{"formula": "Re₃Ta", "sg": "P2/m, No. 10", "xc": "DFT-LDA", "volume [Å³ per atom]": 15.0}
{"formula": "C₂NbV", "sg": "R3̄m, No. 166", "xc": "GGA-PBEsol", "mean density of states in a window of roughly ±0.2 eV centred on EF [states/eV per atom]": 0.432, "⟨vF⟩ [10⁵ m/s]": 4.862, "Drude plasma energy ħω_p averaged over directions [eV]": 5.425, "ħω_p,ab [eV]": 5.601, "c-axis unscreened plasma energy [eV]": 5.056, "ρ × λ (directional average) [10⁻¹⁶ Ω m²]": 9.053}
{"formula": "PoSe₂", "sg": "C2/m, No. 12", "xc": "PET-MAD-S 1.6+D3(BJ) (machine-learned potential)", "Γ-point frequency of the computational cell's topmost phonon branch [cm⁻¹]": 198.6}
{"formula": "Ca₃Zn", "sg": "Pm3̄m, No. 221", "case": "in the Ca₃Mg lattice", "xc": "HISS", "mean density of states in a window of roughly ±0.2 eV centred on EF [states/eV per atom]": 0.735}
{"formula": "Be₂MgSb₂", "sg": "P3̄m1, No. 164", "xc": "GGA-PBEsol", "remark": "doubtful: the cell is unstable against strain in DFT", "elastic tensor component C11 [GPa]": 103.8, "elastic tensor component C12 [GPa]": 47.31, "elastic tensor component C13 [GPa]": 33.15, "elastic tensor component C33 [GPa]": 115.0, "elastic tensor component C44 [GPa]": -15.58}
{"formula": "Pd2NiGa", "sg": "P4/mmm", "xc": "HSE", "enthalpy of formation [eV/atom]": -0.54}
{"formula": "MnO₆SnSr₂", "sg": "I4/m, No. 87", "xc": "DD-r2SCANH", "maximum atom-resolved spin moment [Bohr magnetons]": 2.868}
{"formula": "C₆Sr", "sg": "R3̄m, No. 166", "experimental value": "C6Sr (stage-1 graphite intercalation compound, P63/mmc): highest zone-centre phonon = 1510 cm⁻¹ (300 K, micro-Raman)", "xc": "GGA-PBEsol", "remark": "without LO-TO splitting", "highest Γ-point phonon frequency [cm⁻¹]": 1463}
{"formula": "YPdCu4", "sg": "R3m", "xc": "r²SCAN", "volume [Å³ per atom]": 15.0}
{"formula": "Mn2GaC", "sg": "P63/mmc", "case": "on the lattice of Mo2GaC", "xc": "GGA-PBEsol", "remark": "without LO-TO splitting", "highest Γ-point phonon frequency [cm⁻¹]": 545}
{"formula": "GaGeNb₁₀", "sg": "C2/m, No. 12", "xc": "vdW-DF-cx", "remark": "doubtful: it includes the strain energy of another functional's geometry", "enthalpy of formation [eV/atom]": -0.16}
{"formula": "CoO₂Pd delafossite", "case": "(101̄0) plane strained biaxially by +1.6%, remaining dimensions unchanged", "xc": "GGA-PBEsol", "mean density of states in a window of roughly ±0.2 eV centred on EF [states/eV per atom]": 0.200, "⟨vF⟩ [10⁵ m/s]": 4.391, "ΔE vs. the undeformed cell [meV atom⁻¹]": 9.304, "⟨σ∥⟩ (tension positive) [GPa]": 8.894}